First-principles data

Crystal & Symmetry & System & Functional & Remark & Result & experiment \\
\hline
MgPbSe₂ & Pmc2₁, orthorhombic & at the lattice parameters of PbCdSe₂ & HSE06 & - & mean distance to the nearest neighbour 2.651 Å; mean distance from the Mg site to its 4 nearest neighbours 2.602 Å & - \\
ErNaO₂ & I4₁/amd, tetragonal & - & PBEsol & - & density 7.023 g/cm³; mean distance to the nearest neighbour 2.256 Å; lattice constant a 4.559 Å; lattice constant c 10.12 Å; mean distance from the Er site to its 6 nearest neighbours 2.279 Å & - \\
Li₄Cl₂IBr & I4̄, tetragonal & - & PBEsol & doubtful & hole mass (harmonic mean over directions) 1.924 m_e & - \\
cubic Heusler Mn₃Ge & Fm3̄m, cubic & - & PBEsol & doubtful & volume 11.4 Å³ per atom & - \\
Ni₄Fe₃ & R3, rhombohedral & - & EAM (force field) & - & bulk modulus 145 GPa & - \\
Pd₅Co & R32, rhombohedral & under biaxial strain of -2% in the (0001) plane & MEAM (force field) & - & volume 13.6 Å³ per atom & - \\
PbGe₄O₉ & C2, monoclinic & uniaxial strain ε = +1.2% along [100] & OFR2 & doubtful & mean electron mass 1.36 electron masses & - \\
Pb5MgSe3Te3 & P3m1 & - & MACE-MPA-0 (machine-learned potential) & - & lowest optical phonon at the zone centre (negative if imaginary) 25.26 cm⁻¹ & - \\
AlInSe₂ & I4̄2d, tetragonal & at a pressure of 2 GPa & r2SCAN & - & mean electron mass 0.32 electron masses & - \\
Be₃Hg₄Se₂Te₅ & R3m, rhombohedral & - & PET-OMAD-S (machine-learned potential) & - & shear modulus (Hill average) 17.24 GPa; Young's modulus (Hill average) 46.15 GPa; elastic constant C11 63.30 GPa; elastic constant C12 32.57 GPa; elastic constant C13 36.06 GPa; elastic constant C33 105.6 GPa & - \\
Mg3BN3 & P4/mmm & +0.75% biaxial strain in the (100) plane & PET-MAD-S 1.6 (machine-learned potential) & - & lowest optical phonon at the zone centre (negative if imaginary) 152.0 cm⁻¹ & - \\
C₄Br₄S₃ & P1̄, triclinic & - & r2SCAN+D3(BJ) & - & volume 22.9 Å³ per atom & - \\
GeSiC & Ima2, orthorhombic & at a pressure of 3 GPa & r2SCAN & - & lattice constant a 2.581 Å; lattice constant b 5.233 Å; lattice constant c 11.79 Å; density 4.703 g/cm³; mean distance to the nearest neighbour 1.859 Å; shortest distance from Si to its first shell of neighbours 1.911 Å & - \\
Mo3Al4 & I4/mmm & on the lattice of Fe3Al4 & LDA & - & computed band gap 0.00 eV & - \\
Bi₂Ge₃O₉ & P6₃/m, hexagonal & -3.6% (112̄0) biaxial strain, out-of-plane dimension fixed & r2SCAN+D3(BJ) & - & mean distance to the nearest neighbour 1.785 Å; shortest distance from O to its first shell of neighbours 1.716 Å; longest distance from O to its first shell of neighbours 1.790 Å & - \\
Fe₂Se₃ & R3̄c, rhombohedral & - & PBEsol+DMFT & - & largest lasting moment of a d shell in the paramagnet 0.576 μB; largest instantaneous moment of a d shell 1.794 μB; mass enhancement of the quasiparticles 1.661 & - \\
NiSr₃O₄ & R3̄c, rhombohedral & at the lattice parameters of Ba₃NiO₄ & HSE06 & - & largest spin moment on one atom 1.513 μB & - \\
Ag2Cu5 & I4/mmm & - & mBEEF & - & density of states within about 0.2 eV of the Fermi level 0.283 states/eV per atom & - \\
C₁₀H₆B₂F₄N₄ & C2/m, monoclinic & - & HSE06+D3 & - & volume 10.5 Å³ per atom & volume 10.73 Å³/atom (150 K, diffraction) \\
Fe12Co3Ni & Pm-3m & - & PBEsol & - & volume 11.0 Å³ per atom & - \\
BaSr2Ag4 & Immm & - & PET-OMat-S (machine-learned potential) & - & energy of formation -0.31 eV per atom & - \\
anatase TiO₂ & - & uniaxial strain ε = -1% along [100] & r2SCAN & - & volume 11.4 Å³ per atom & unstrained TiO2 (I41/amd): volume 11.35 Å³/atom (298 K, diffraction) \\
Rh₂Sr₂GeSi & P4mm, tetragonal & - & LDA & doubtful: it relaxed to a cell whose proportions differ from the given one's by over 8% & density of states within about 0.2 eV of the Fermi level 0.545 states/eV per atom & - \\
IrCo₃Na₄Te₈ & R3̄m, rhombohedral & - & HSE06 & doubtful: it includes the strain energy of another functional's geometry & energy of formation -0.37 eV per atom & - \\
Ga₄Bi₄Se₈TeS₃ & Pm, monoclinic & - & rev-vdW-DF2 & - & mean distance from the Ga site to its first shell of neighbours 2.922 Å & - \\
SnZrTe₄ & Cmc2₁, orthorhombic & - & HSE06+D3 & - & computed band gap 0.67 eV & - \\
RhIr₃LaCa & R3̄m, rhombohedral & - & HSE06 & - & computed band gap 0.00 eV & - \\
Zr2Si2CGe3 & Cmm2 & - & PBEsol & - & energy of formation 0.08 eV per atom & - \\
AgNi₃Co₄ & P2/m, monoclinic & - & PBEsol & - & density of states within about 0.2 eV of the Fermi level 1.091 states/eV per atom; spin polarisation near the Fermi level -72.31 %; largest spin moment on one atom 1.711 μB & - \\
ZnAu₃V₂ & P4/mmm, tetragonal & - & WC & not the ground state; doubtful: it includes the strain energy of another functional's geometry & energy of formation -0.03 eV per atom & - \\
V₂SSe₃ & Pmm2, orthorhombic & - & rVV10 & - & lattice constant a 3.335 Å; lattice constant b 12.62 Å; lattice constant c 5.777 Å; density 5.065 g/cm³; mean distance to the nearest neighbour 2.475 Å & - \\
Sn₂InAuNi₈ & P3m1, trigonal & at a pressure of 16 GPa & r2SCAN+SOC & - & computed band gap 0.00 eV & - \\